Computed values

Q: What does rigid-ion Morse (force field) give for ZnMgO₂ in P4̄m2 (-1% uniaxial deformation along [001])?
A: The average volume per atom is 11.9 Å³ per atom.

Q: What does MACE-MPA-0 (machine-learned potential) give for SnAgZr in I4mm?
A: The average volume per atom is 21.2 Å³ per atom.

Q: What does DFT (PBEsol) give for beta1-AlCu₃ in Fm3̄m (+2% uniaxial deformation along [001])?
A: The average volume per atom is 12.0 Å³ per atom.

Q: What does PET-OMat-S+D3(BJ) (machine-learned potential) give for PdTiBa₂O₆ in Fm3̄m?
A: The average volume per atom is 13.0 Å³ per atom.

Task: estimate the DFT (PBEsol) result for Ag₄HfY in Cmmm.
Answer: average volume per atom 19.1 Å³ per atom

Task: estimate the HSE06 hybrid DFT result for TiWTa₂ in Fm3̄m.
Answer: average volume per atom 17.0 Å³ per atom

Task: estimate the PET-OMat-S (machine-learned potential) result for LiCd2Ti6C3 in Cm.
Answer: average volume per atom 15.0 Å³ per atom

Task: estimate the MACE-MPA-0 (machine-learned potential) result for Sr2Mg2HfScPt4 in C222.
Answer: average volume per atom 23.1 Å³ per atom

Q: What does DFT-LDA give for BiAs₃S₂Te₄ in R3m?
A: The average volume per atom is 25.0 Å³ per atom.

Task: estimate the MACE-MPA-0 (machine-learned potential) result for GaNi₂Pd in P4/mmm.
Answer: average volume per atom 12.7 Å³ per atom

Task: estimate the r²SCAN+SOC result for InPd₅ in R32.
Answer: average volume per atom 15.6 Å³ per atom

Task: estimate the PET-OMat-S (machine-learned potential) result for GaInPt₁₀ in C2/m.
Answer: average volume per atom 15.8 Å³ per atom

Q: What does r2SCAN meta-GGA give for Hg₃ZnSe₄ in R3m?
A: The average volume per atom is 27.8 Å³ per atom.

Q: What does r2SCAN meta-GGA give for HgMg₂O₃ in Cmcm?
A: The average volume per atom is 11.4 Å³ per atom.

Q: What does HSE06+D3(BJ) give for Sc2CCl2 in R-3m?
A: The average volume per atom is 17.3 Å³ per atom.

Q: What does r2SCAN meta-GGA give for Mn2C in Pnnm?
A: The average volume per atom is 10.6 Å³ per atom.

Task: estimate the rSCAN result for ZrS in P4/nmm (-1.6% (110) biaxial strain).
Answer: average volume per atom 17.4 Å³ per atom
Experimentally, unstrained ZrS (P4/nmm) has a volume of 19.88 Å³/atom (diffraction).

Q: What does HSE06 hybrid DFT give for Ag₂PtPdSr₂Ge₄ in C222?
A: The average volume per atom is 20.7 Å³ per atom.

Q: What does PET-MAD-S 1.6 (machine-learned potential) give for HfS in P63/mmc?
A: The average volume per atom is 16.9 Å³ per atom.

Q: What does r2SCAN meta-GGA give for BaCu2SiTe3Se in Cm?
A: The average volume per atom is 28.3 Å³ per atom.

Task: estimate the DFT (PBEsol) result for Ni₅Ta in F4̄3m (-1.2% uniaxial deformation along [111]).
Answer: average volume per atom 11.4 Å³ per atom

Task: estimate the r2SCAN meta-GGA result for SnSiO₄ in P4̄2₁m.
Answer: average volume per atom 9.8 Å³ per atom

Q: What does WC give for HgCdSTe in Pmm2 (-0.8% (001) biaxial strain)?
A: The average volume per atom is 29.9 Å³ per atom.

Task: estimate the CHGNet 0.3.0 (machine-learned potential) result for K2BaW2O8 in R-3m.
Answer: average volume per atom 18.8 Å³ per atom

Q: What does MACE-MPA-0 (machine-learned potential) give for SnBaO₃ in Pnma?
A: The average volume per atom is 19.6 Å³ per atom.
Experiment gives SnBaO3 (Pm-3m) a volume of 13.87 Å³/atom (diffraction).

Task: estimate the MS-PBEl result for RbHS in Cmcm (at 1.5 gigapascals).
Answer: average volume per atom 25.6 Å³ per atom

Q: What does r2SCAN meta-GGA give for IrW3O8 in Immm?
A: The average volume per atom is 11.1 Å³ per atom.

Q: What does DFT (PBEsol) give for AlGaN₂ in Cm (+2.25% uniaxial deformation along [100])?
A: The average volume per atom is 11.0 Å³ per atom.

Q: What does r2SCAN meta-GGA give for Mg₃HgS₂Te₂ in P3m1?
A: The average volume per atom is 28.4 Å³ per atom.

Q: What does DFT-LDA give for ZnN in F-43m?
A: The average volume per atom is 11.0 Å³ per atom.

Task: estimate the DFT-LDA result for ZnCd₂CaTe₄ in R3m.
Answer: average volume per atom 33.7 Å³ per atom

Task: estimate the Stillinger-Weber (force field) result for Hg2Zn3S3Se2 in R3m.
Answer: average volume per atom 22.9 Å³ per atom